| compound | symmetry | method | remark | result | measured |
|---|---|---|---|---|---|
| layered perovskite strontium orthotitanate | - | MACE-MPA-0 (machine-learned potential) | - | C44 64.73 GPa | - |
| Cu1 Li2 Na1 O2 | #107 | MACE-MPA-0 (machine-learned potential) | - | C44 18.30 GPa; Poisson's ratio νH in the Hill approximation 0.294; polycrystalline longitudinal sound velocity 5.686 km/s; isotropic aggregate VS 3.070 km/s; elastic Debye temperature θD 444.2 K | - |
| ZrSiO4 (zirconium silicate) | #113 | MACE-MPA-0 (machine-learned potential) | - | C44 116.8 GPa | - |
| B2 ZrCu | - | PBE | - | C44 46.95 GPa | - |
| ordered HgSe0.5Te0.5 | #160 | MACE-MPA-0 (machine-learned potential) | - | C44 12.19 GPa; Poisson's ratio νH in the Hill approximation 0.337; polycrystalline longitudinal sound velocity 2.767 km/s; isotropic aggregate VS 1.373 km/s; elastic Debye temperature θD 141.4 K | - |
| Mn1 O6 Ti2 Zn1 | #146 | rigid-ion Morse (force field) | - | C44 46.78 GPa; Poisson's ratio νH in the Hill approximation 0.299; polycrystalline longitudinal sound velocity 7.151 km/s; isotropic aggregate VS 3.828 km/s; elastic Debye temperature θD 576.2 K | - |
| ordered In0.25Ga0.75Sb | #156 | PBEsol | doubtful | C44 21.72 GPa; Poisson's ratio νH in the Hill approximation 0.278; empirically estimated Vickers hardness 3.783 GPa; polycrystalline longitudinal sound velocity 3.815 km/s; isotropic aggregate VS 2.115 km/s; elastic Debye temperature θD 225.6 K | - |
| Ir (iridium) | - | PBE | - | C44 257.6 GPa; Poisson's ratio νH in the Hill approximation 0.236; polycrystalline longitudinal sound velocity 5.409 km/s; isotropic aggregate VS 3.178 km/s; elastic Debye temperature θD 430.0 K | C44 256 GPa (single crystal, 300 K), Poisson's ratio 0.26, longitudinal speed of sound 5380 m/s (fcc, 293 K), transverse speed of sound 3050 m/s (fcc), Debye temperature 430 K (moderate-temperature value) |
| TiVC2 | P4/mmm | PET-OMat-S (machine-learned potential) | - | C44 177.6 GPa; Poisson's ratio νH in the Hill approximation 0.218; polycrystalline longitudinal sound velocity 10.04 km/s; isotropic aggregate VS 6.028 km/s; elastic Debye temperature θD 935.7 K | - |
| Li2 Se2 V1 | #115 | PET-OMat-S (machine-learned potential) | - | C44 10.26 GPa; Poisson's ratio νH in the Hill approximation 0.332; polycrystalline longitudinal sound velocity 3.575 km/s; isotropic aggregate VS 1.792 km/s; elastic Debye temperature θD 215.4 K | - |
| Cd1 Mg7 S6 Te2 | #156 | PET-OMat-S (machine-learned potential) | - | C44 12.95 GPa | - |
| WZ indium phosphide | - | GFN1-xTB (tight binding) | - | C44 20.27 GPa; Poisson's ratio νH in the Hill approximation 0.333; empirically estimated Vickers hardness 3.850 GPa; polycrystalline longitudinal sound velocity 4.737 km/s; isotropic aggregate VS 2.372 km/s; elastic Debye temperature θD 265.0 K | InP (F-43m): Poisson's ratio 0.36, Debye temperature 420 K; InP (zinc blende, F-43m): microindentation hardness 430 kgf/mm² (20 g load, PMT-3 microhardness tester); InP (zincblende, F-43m): longitudinal speed of sound 5.13 km/s (300 K), transverse speed of sound 3.1 km/s (300 K) |
| Cd1 Ge2 O6 Zn1 | #146 | SevenNet-l3i5 (machine-learned potential) | - | C44 19.59 GPa; Poisson's ratio νH in the Hill approximation 0.333; polycrystalline longitudinal sound velocity 5.142 km/s; isotropic aggregate VS 2.572 km/s; elastic Debye temperature θD 384.6 K | - |
| Al1 Ga5 N4 P2 | #156 | PET-MAD-S 1.6 (machine-learned potential) | - | C44 67.31 GPa | - |
| Ga1 In2 N3 | #119 | GFN1-xTB (tight binding) | - | C44 43.85 GPa; Poisson's ratio νH in the Hill approximation 0.312; empirically estimated Vickers hardness 5.441 GPa; polycrystalline longitudinal sound velocity 4.672 km/s; isotropic aggregate VS 2.441 km/s; elastic Debye temperature θD 325.2 K | - |
| Al3 C5 Nb3 | #194 | PET-MAD-S 1.6 (machine-learned potential) | - | C44 160.5 GPa; Poisson's ratio νH in the Hill approximation 0.233; polycrystalline longitudinal sound velocity 8.330 km/s; isotropic aggregate VS 4.914 km/s; elastic Debye temperature θD 722.0 K | - |
| Cd2 Mg1 S8 Zn5 | #156 | SevenNet-0 (machine-learned potential) | - | C44 19.82 GPa | - |
| ordered Sn0.1Ge0.2Si0.7 | #160 | GFN1-xTB (tight binding) | - | C44 30.28 GPa | - |
| NaSbF4 (sodium tetrafluoroantimonate) | #166 | PET-MAD-S 1.6+D3(BJ) (machine-learned potential) | - | C44 31.23 GPa; Poisson's ratio νH in the Hill approximation 0.284; polycrystalline longitudinal sound velocity 4.754 km/s; isotropic aggregate VS 2.611 km/s; elastic Debye temperature θD 360.2 K | - |
| Cl3 Sb1 Sr3 | #221 | PBEsol | - | C44 12.75 GPa; Poisson's ratio νH in the Hill approximation 0.239; polycrystalline longitudinal sound velocity 4.035 km/s; isotropic aggregate VS 2.361 km/s; elastic Debye temperature θD 240.2 K | - |
| AlFeCo2 | P4/mmm | PET-OMat-S (machine-learned potential) | - | C44 137.8 GPa; Poisson's ratio νH in the Hill approximation 0.270; polycrystalline longitudinal sound velocity 6.602 km/s; isotropic aggregate VS 3.705 km/s; elastic Debye temperature θD 543.1 K | - |
| Cd2SeTe | P3m1 | LDA | - | C44 12.79 GPa; Poisson's ratio νH in the Hill approximation 0.364; polycrystalline longitudinal sound velocity 3.460 km/s; isotropic aggregate VS 1.599 km/s; elastic Debye temperature θD 173.2 K | - |
| ordered Zn3Sb1.5As0.5 | #166 | PET-MAD-S 1.6 (machine-learned potential) | - | C44 15.43 GPa; Poisson's ratio νH in the Hill approximation 0.374; polycrystalline longitudinal sound velocity 3.604 km/s; isotropic aggregate VS 1.617 km/s; elastic Debye temperature θD 189.7 K | - |
| Cl6 Cs2 Ge1 Sn1 | #123 | PET-MAD-S 1.6 (machine-learned potential) | - | C44 8.52 GPa; Poisson's ratio νH in the Hill approximation 0.292; polycrystalline longitudinal sound velocity 3.530 km/s; isotropic aggregate VS 1.914 km/s; elastic Debye temperature θD 200.1 K | - |